Computed values

We ran r²SCAN on As substituting for Te (next to 3 Hf) in a sheet of Hf3SnSe6Te2 (1 in 6) (remark: doubtful) and found that its E_vac − EF is 5.80 eV.
We ran GGA-PBEsol on a neutral Sr-site vacancy in AgO6Sr2W in C2/m (30-atom supercell, referenced to the pure elements) and found that its ΔEf is 7.22 eV.
When Ti3Cu4Ge2 in P-62m is calculated with r²SCAN, the calculated energy band gap is 0.00 eV.
We ran r²SCAN on Pb incorporated on the Ga sublattice in Ga2OTi3 in P4132 (1 of 8 replaced) and found that its a-axis length is 6.890 angstrom, its average nearest-neighbor distance at the 12-coordinate dopant site is 2.864 angstrom and its relative change in volume per atom is 2.947 %.
When Ge2LaMnTi(100) in I-4m2 (slab thickness = 8.1 Å) is calculated with MACE-MPA-0 (machine-learned potential), the surface energy σ is 1.43 J/m².
We ran r²SCAN on Pd2Zr in I4/mmm and found that its electronic DOS in a window of about ±0.4 eV centered on the Fermi energy is 0.520 states/eV per atom.
When Ge incorporated on the Si sublattice (4-fold site) in NiSi2Zr2 in C2/m (1 of 12 replaced) is calculated with GGA-PBEsol, the substitution energy is 0.39 eV.
We ran r²SCAN on CuGaPd in I4mm and found that its a-axis length is 3.085 angstrom, its c is 8.552 angstrom, its volumetric mass density is 9.782 g/cc, its ⟨dNN⟩ is 2.565 angstrom and its shortest interatomic distance is 2.545 angstrom.
We ran HSE on a neutral Pd-on-Zn antisite in VPd2Zn in P4/mmm (32-atom cell) and found that its electronic DOS in a window of about ±0.4 eV centered on the Fermi energy is 0.454 states/eV per atom.
When P incorporated on the As sublattice (site 2 of 5) in As2Be in C2/c (1 of 16 replaced) is calculated with GGA-PBEsol, the calculated widest band gap in the vicinity of the Fermi level is 0.284 eV and the calculated HOMO-LUMO energy gap ΔEHL is 0.284 eV.
When a sheet of WMoS3Se in Pmc21 (2 layers) is calculated with HISS+SOC, the calculated energy band gap is 1.70 eV.
We ran HSE on the (110) surface of MgScNi in P4/mmm (4.5 Å film) (remark: doubtful: it includes the strain energy of another functional's geometry) and found that its surface energy σ is 1.17 J/m².
When the (100) surface of MnNi5 in Cmmm (7.0 Å film) is calculated with r²SCAN, the electronic DOS in a window of about ±0.2 eV centered on the Fermi energy is 0.877 states/eV per atom and the maximum local spin moment is 4.089 μB.
When CuInNbRh(110) in F-43m (slab thickness = 8.9 Å) is calculated with r2SCAN+rVV10, the E_vac − EF is 4.45 eV.
We ran r²SCAN on Hf4RuZn3(110) in P4/mmm (slab thickness = 11.5 Å) and found that its surface energy σ is 1.94 J/m².
We ran r2SCAN+D3(BJ)-ATM+SOC on CuHfPdSi2(100) in I-4m2 (slab thickness = 7.5 Å) and found that its E_vac − EF is 4.31 eV.
When Pb incorporated on the Ba sublattice (site 2 of 2) in Ba2BiNbO6 in C2/c (1 of 8 replaced) is calculated with GGA-PBEsol, the a-axis length is 8.572 angstrom, the lattice constant b is 8.508 angstrom, the c is 8.538 angstrom and the relative change in volume per atom is 0.560 %.
When a neutral V-on-Fe antisite in VFe4Au in F-43m (24-atom cell) is calculated with OFR2 (remark: doubtful), the electronic DOS in a window of about ±0.4 eV centered on the Fermi energy is 0.647 states/eV per atom, the spin polarisation near the Fermi level is -10.28 %, the net spin magnetic moment per cell is 21.81 μB and the maximum local spin moment is 2.121 μB.
When a neutral In-site vacancy (site 1 of 2) in Ag12CuIn3 in P4/mmm (32-atom supercell, referenced to the pure elements) is calculated with r2SCAN+rVV10 (remark: doubtful: it includes the strain energy of another functional's geometry), the ΔEf is 1.11 eV.
We ran GGA-PBEsol on Ga incorporated on the Li sublattice in ferroelectric LiO3Ta (1 of 8 replaced) (remark: doubtful: the moment doesn't fit the electron count, so bands are partly filled on this k-mesh) and found that its net spin magnetic moment per cell is 0.684 μB and its maximum local spin moment is 0.051 μB.
We ran HSE on Fe substituting for Pt in Hf2PtGe2 in C2/m (25% Fe) and found that its electronic DOS in a window of about ±0.4 eV centered on the Fermi energy is 0.323 states/eV per atom.
We ran HSE on AgPtZr4(110) in P4/mmm (slab thickness = 9.4 Å) (remark: doubtful: it includes the strain energy of another functional's geometry) and found that its surface energy σ is 1.82 J/m².
When Co substituting for Mo in scheelite-type SrMoO4 in I41/a (25% Co) is calculated with HSE (remark: doubtful: the run may have ended in a false, metastable or unconverged electronic or spin state), the calculated widest band gap in the vicinity of the Fermi level is 2.134 eV, the calculated HOMO-LUMO energy gap ΔEHL is 2.134 eV, the net spin magnetic moment per cell is 3 μB and the maximum local spin moment is 1.777 μB.
We ran GGA-PBEsol on ClHORb2(010) in P21/m (slab thickness = 6.6 Å) and found that its CBM depth below vacuum is 1.26 eV.
We ran r2SCAN+D3(BJ) on a freestanding sheet of Pd2PtSe3Te3 in R3 (layer number N = 1) and found that its E_form is -0.19 eV/atom.
We ran r²SCAN on beta-FeO4S and found that its a-axis length is 8.713 angstrom, its lattice constant b is 6.780 angstrom and its c is 4.798 angstrom. In experiments on it, a = 8.704, b = 6.801, c = 4.787 Å (293 K, diffraction, on the paper's own axes).
When C4HfNbTi2(010) in Cm (slab thickness = 7.8 Å) is calculated with GAM, the E_vac − EF is 3.75 eV.
We ran GGA-PBEsol on Co2YZr(110) in P4/mmm (slab thickness = 4.5 Å) and found that its surface energy σ is 1.39 J/m².
We ran HSE12s on Al3Co2Pd(110) in P4/mmm (slab thickness = 4.0 Å) and found that its calculated energy band gap is 0.00 eV.
When a neutral Mg vacancy (next to 10 Mg and 2 Sn) in Mg14YSn in P-6m2 (32-atom cell, from the pure elements) is calculated with AM05 (remark: doubtful: it includes the strain energy of another functional's geometry), the ΔEf is 0.94 eV.
When a (111) film of YbTl3 (about 8 Å thick, with In for the outermost Tl) is calculated with MVS (remark: 4f levels left out), the calculated energy band gap is 0.00 eV.
When Ga2HfZr2 in P4/mbm is calculated with SevenNet-l3i5 (machine-learned potential), the volume per atom is 19.9 A^3/atom.